When Fe2CoNi in P4/mmm is calculated with EAM (force field) (remark: doubtful: it relaxed to a cell whose proportions differ from the given one's by over 8%), the cell volume per atom is 11.5 Å³ per atom. We ran DFT (PBEsol) on Ag2ZnSiO4 in C2/m and found that its heat of formation is -1.41 eV/atom. When Zr4HfVN6 in C2/m is calculated with PET-OMat-S (machine-learned potential), the Hill-averaged shear modulus G_H is 83.23 GPa, the aggregate Young's modulus Y (VRH) is 209.6 GPa, the ν (Hill average) is 0.259, the isotropic aggregate V_P is 5.970 km s⁻¹, the S-wave velocity of the polycrystalline material is 3.405 km s⁻¹ and the Debye temperature from elastic constants is 478.2 K. We ran revM06 on Y2SnTe4 in Cm (P = 2 GPa) and found that its theoretical E_g is 2.21 eV. We ran hybrid DFT (HSE06) on Mg2MnPN4 in Fmm2 and found that its cell volume per atom is 11.1 Å³ per atom. We ran SevenNet-0 (machine-learned potential) on double perovskite LiLa2OsO6 and found that its heat of formation is -2.50 eV/atom. We ran DFT (PBEsol) on Ta5WMo6 in Immm and found that its heat of formation is -0.18 eV/atom. We ran PET-MAD-S 1.6 (machine-learned potential) on TcPt3O6 in Cmmm (under biaxial strain of +1.5% in the (010) plane) (remark: doubtful: it relaxed to a cell whose proportions differ from the given one's by over 8%) and found that its strain energy E_s is 5.650 meV atom⁻¹ and its direction-averaged in-plane stress σ_ip (positive for tension) is 5.329 GPa. We ran r2SCAN+D3(BJ)-ATM on Ba3OS2 in P-3m1 (P3m1 atomic arrangement with 17% mixed pairs) and found that its directionally averaged hole effective mass (harmonic mean) is 0.786 m_0, its highest Gamma-point phonon wavenumber of the calculated cell is 324.8 1/cm and its energy difference ΔE with respect to the P-3m1 arrangement having 33% dissimilar-atom pairs is -1.147 meV atom⁻¹. We ran DFT (LDA) on SrYAgSe3 in Cmcm and found that its directionally averaged hole effective mass (harmonic mean) is 0.394 m_0. When LiIn2S3I in Cm is calculated with hybrid DFT (HSE06), the theoretical E_g is 2.34 eV. When Ni3In2Se2 in R-3m (uniaxial strain ∥ [1-100]: +1%) is calculated with DFT (PBEsol), the cell length a is 5.383 Å, the c lattice constant is 14.05 Å, the density is 8.020 g/cm^3, the mean distance to the closest neighbouring atom is 2.402 Å, the min. Ni–1NN distance is 2.270 Å and the first-shell Ni bond distance (max.) is 2.270 Å. Experiment gives unstrained Ni3In2Se2 (R-3m) a = 5.42, c = 14.214 Å (powder XRD). We ran SCAN+rVV10 on Ti2WCu6 in P6/mmm (P = 4.5 GPa) and found that its cell volume per atom is 12.3 Å³ per atom. We ran DFT (r2SCAN) on C54 TiSi2 in Fddd and found that its theoretical E_g is 0.00 eV. In experiments on it, the band gap is 0 eV (face-centred orthorhombic, a metal, no gap). We ran hybrid DFT (HSE06) on ZnAc2O4 in I4/mmm and found that its theoretical E_g is 2.33 eV. When Ga2Hf2O7 in C2/m is calculated with r2SCAN+rVV10, the CBM effective mass is 0.43 m_0.